Task: estimate the HSE06 result for WRu₃CoSi₅ in P4mm (+2.4% biaxial strain in the (001) plane).
Answer: electronic density of states near the Fermi level (within about 0.2 eV) 0.395 states/eV per atom, E(ε) − E(0) 21.95 meV/atom and half-trace of the in-plane stress tensor (compression negative) 11.12 GPa

Q: What does PBEsol+DMFT give for Co2Al3 in I4/mmm (at 3 GPa)?
A: The largest paramagnetic-state d-shell local moment at long times is 0.293 Bohr magnetons, the largest unscreened (instantaneous) d-shell local moment is 1.327 Bohr magnetons and the quasiparticle mass enhancement 1/Z is 1.599.

Task: estimate the HSE06+D3(BJ) result for CaBi₂S₄ in R-3m.
Answer: calculated Eg (direct) 1.741 eV

Q: What does r2SCAN+rVV10 give for Pb₄Sn₃S₆Se in Cm (remark: doubtful: it includes the strain energy of another functional's geometry)?
A: The E_form is -0.62 eV atom⁻¹.

Q: What does r2SCAN give for FeCo2Al3 in I4/mmm?
A: The C44 is 161.4 GPa, the Voigt-Reuss-Hill Poisson ratio ν_VRH is 0.210, the vL (polycrystal) is 7.903 km/s, the transverse elastic wave velocity in the polycrystal is 4.788 km/s and the elastic Debye temperature θD is 701.8 K.

Q: What does HSE06 give for CaLa₂Ag₆ in P6/mmm (-0.8% uniaxial strain along [11-20])?
A: The volume is 25.1 A^3/atom.

Q: What does r2SCAN give for Bi₃SbS₃ in P2₁/m (-1% biaxial strain in the (100) plane)?
A: The reciprocal of the direction-averaged inverse hole effective mass is 0.414 m_0, the E(ε) − E(0) is 1.489 meV/atom and the half-trace of the in-plane stress tensor (compression negative) is -0.741 GPa.

Q: What does SevenNet-l3i5 (machine-learned potential) give for SiO₂ in P6₃22 (-0.8% uniaxial strain along [11-20])?
A: The E(ε) − E(0) is 0.254 meV/atom and the applied uniaxial stress (σ > 0 for tension) is -0.604 GPa.

Task: estimate the MACE-MPA-0 (machine-learned potential) result for Ag₂ZnSiTe₄ in I-42m (remark: without LO-TO splitting).
Answer: highest phonon wavenumber at q = 0 (without LO–TO splitting) 299 cm^-1

Q: What does r2SCAN give for CdZn5Se4Te2 in P31m (+1.6% biaxial strain in the (0001) plane)?
A: The calculated Eg (direct) is 1.409 eV.

Q: What does r2SCAN give for PdTe in Fm-3m (+1.5% biaxial strain in the (001) plane, other dimensions held)?
A: The calculated VBM–CBM gap is 0.00 eV.
When unstrained PdTe (P63/mmc) is measured, the band gap is 0 eV (a metal, no gap).

Q: What does HSE06 give for Nb₅Ni₂ in I4/mmm (at 8 GPa)?
A: The volume is 15.2 A^3/atom.

Q: What does HSE06 give for Ge4STe3 in R3m?
A: The calculated VBM–CBM gap is 0.42 eV.

Task: estimate the rVV10 result for CH3BCl5NSi in P21/m.
Answer: volume 17.6 A^3/atom
As measured, it has a volume of 18.13 Å³/atom (100 K, diffraction).

Task: estimate the PET-MAD-S 1.6 (machine-learned potential) result for V5In in Cmmm.
Answer: volume 14.6 A^3/atom

Task: estimate the optB88-vdW result for TaB in Pnma.
Answer: volume 11.3 A^3/atom
In experiments on TaB (Cmcm), the volume is 11.21 Å³/atom (diffraction).